Simulation summary

According to DFT (PBEsol), TiV2NbSi4 (#25) (remark: doubtful) has a lattice constant a of 3.067 angstrom, a cell length b of 7.922 angstrom and a lattice parameter c of 4.635 angstrom.
According to r2SCAN meta-GGA, ZrRuP (Pnma) has a lattice constant a of 6.450 angstrom, a cell length b of 3.881 angstrom and a lattice parameter c of 7.317 angstrom. In the lab, it shows a = 6.417, b = 3.862, c = 7.322 Å (on the paper's own axes).
According to r2SCAN meta-GGA, a zinc-for-aluminum substitution (Zn_Al) in yttrium monoaluminate (#155) (1/8 substitution) has a lattice constant a of 5.365 angstrom, a lattice parameter c of 13.91 angstrom, an average nearest-neighbor distance at the 6-coordinate dopant site of 2.199 angstrom and a volume change per atom of 1.643 %.
At the PBE+D3(BJ) level, Sb substituting for Te in TlGaSeTe (P-6m2) (1 in 8) shows a lattice constant a of 4.143 angstrom, a lattice parameter c of 16.49 angstrom, an average nearest-neighbor distance at the 3-coordinate dopant site of 2.626 angstrom and a volume change per atom of -0.804 %.